{"compound": "Sc2RuIn", "space_group": "No. 123", "method": "r²SCAN", "λep⟨(ħω)²⟩ in r²SCAN, including any correction for spin–orbit coupling [meV²]": 83, "logarithmic moment ω_log of the Eliashberg spectral function at the r2SCAN level, after any spin-orbit correction [meV]": 15.9}
{"compound": "SrZnAsF", "space_group": "No. 129", "method": "r2SCAN+rVV10", "magnetic moment [μB per atom]": 0.00}
{"compound": "Fe7Ti3O15", "space_group": "No. 2", "method": "r2SCAN+U", "formation energy from the elements [eV per atom]": -2.23}
{"compound": "Zr5CuPb3", "space_group": "No. 193", "method": "the Boltzmann equation for a metal (r2SCAN, scaled by Ziman's formula, with PBEsol's spin-orbit correction)", "Ziman resistivity ρe-ph at T = 77 K (r²SCAN plus SOC correction, if any) [μΩ cm]": 18.14}
{"compound": "HoGaO3", "space_group": "No. 62", "method": "r²SCAN", "average volume per atom [A^3/atom]": 10.8}
{"compound": "TmCr4Al8", "space_group": "No. 139", "method": "r2SCAN, for the best-conducting or the mean polarisation", "remark": "above a zero of ε1 at 0.26 eV that is too damped to count", "lowest plasmon energy (best-conducting or mean polarization) [eV]": 16.60}
{"compound": "Y2NiZnSi2", "space_group": "No. 187", "method": "r²SCAN", "average volume per atom [A^3/atom]": 18.9}
{"compound": "ScMn2Al5", "space_group": "I4/mmm", "method": "r²SCAN", "density [g/cm3]": 3.89, "energy above the convex hull of competing phases [meV atom⁻¹]": 15, "atomization energy per atom [eV per atom]": 3.94, "D(EF) [per eV per atom]": 0.35}
{"compound": "L12 Cu3Al(110) surface", "method": "r²SCAN", "work function Φ [eV]": 4.57}
{"compound": "CaHgIn2", "space_group": "No. 139", "method": "r²SCAN", "logarithmic average phonon frequency ω_log in r2SCAN [meV]": 7.0, "r2SCAN London penetration depth λL in the clean limit [nm]": 42, "r2SCAN superconducting coherence length in the clean limit [nm]": 449, "relative spread of the superconducting gap Δk across the Fermi surface in r2SCAN [%]": 34, "λ⟨ω²⟩ (r2SCAN) [meV²]": 61, "depairing current density Jd of the defect-free crystal [MA/cm²]": 12.5}
{"compound": "orthorhombic cadmium diphosphide", "experiment": "CdP2 (P43212): band gap 2.02 eV (single crystal, 293 K)", "method": "HSE06", "calculated lowest direct bandgap [eV]": 2.46}
{"compound": "AgIn3As2Te2", "space_group": "No. 115", "method": "r2SCAN+rVV10", "incompressibility [GPa]": 51}
{"compound": "NiMnO2F2", "space_group": "No. 65", "method": "r2SCAN+U", "average volume per atom [A^3/atom]": 10.1}
{"compound": "Ag2MgGeS4", "space_group": "I-42m", "method": "r²SCAN", "magnetic moment [μB per atom]": 0.00}
{"compound": "TiSnSb", "space_group": "Fddd", "method": "GGA-PBEsol", "G-modulus [GPa]": 57, "elastic modulus [GPa]": 142}
{"compound": "BaLaCuSe3", "space_group": "No. 62", "method": "r2SCAN+rVV10", "G-modulus [GPa]": 25, "elastic modulus [GPa]": 64}
{"compound": "zinc-blende beryllium monosulfide", "method": "r²SCAN", "ion-clamped dielectric constant": 4.94, "min ω_opt(Γ) [1/cm]": 564, "highest phonon frequency at Γ with the non-analytical term correction [1/cm]": 674}
{"compound": "CuCdGaS3", "space_group": "Cm", "system": "temperature: 300, mass of: Cd, mass: 69.7", "method": "Boltzmann equation in r2SCAN, with Cd's mass set to 69.7", "share of κ_lat due to interband phonon tunnelling at 300 K (r2SCAN, Boltzmann equation, mass substitution on one element) [%]": 1.81, "r2SCAN BTE 4ph share of heat-carrying phonon scattering at T = 300 K with mass substitution on one element [%]": 17.7, "phonon mean free path at 50% cumulative lattice thermal conductivity at 300 K (BTE, r2SCAN, one element's mass changed) [nm]": 116.6, "κL along a at 300 K (BTE, r2SCAN, one element's mass modified) [W/(m K)]": 6.14, "r2SCAN lattice thermal conductivity κ_lat in the b direction at 300 K from the Boltzmann transport equation with one element's mass altered [W/(m K)]": 7.75, "phonon thermal conductivity in the c direction at 300 K from the BTE with r2SCAN force constants and one element assigned a different mass [W/(m K)]": 6.03}
{"compound": "BaW2O6", "space_group": "No. 63", "method": "r2SCANh", "average volume per atom [A^3/atom]": 14.0}
{"compound": "Ag3O", "space_group": "No. 162", "experiment": "volume 15.16 Å³/atom (diffraction)", "method": "r²SCAN", "average volume per atom [A^3/atom]": 15.3}
{"compound": "ScTiO", "space_group": "No. 129", "method": "r²SCAN", "density [g/cm3]": 4.51, "energy above the convex hull of competing phases [meV atom⁻¹]": 29, "atomization energy per atom [eV per atom]": 5.95, "D(EF) [per eV per atom]": 0.60}
{"compound": "NbWNi6", "space_group": "Pmm2", "method": "r²SCAN", "magnetic moment [μB per atom]": 0.00}
{"compound": "Cu2ZrTe3(20-1) surface", "space_group": "No. 12", "method": "r2SCAN+rVV10", "valence band maximum below the vacuum level [eV]": 4.72}
{"compound": "Zr2(PO4)2(SO4) (zirconium phosphate sulfate)", "space_group": "No. 7", "method": "G0W0@r2SCAN", "calculated minimum direct G0W0 band gap without excitonic effects [eV]": 7.71}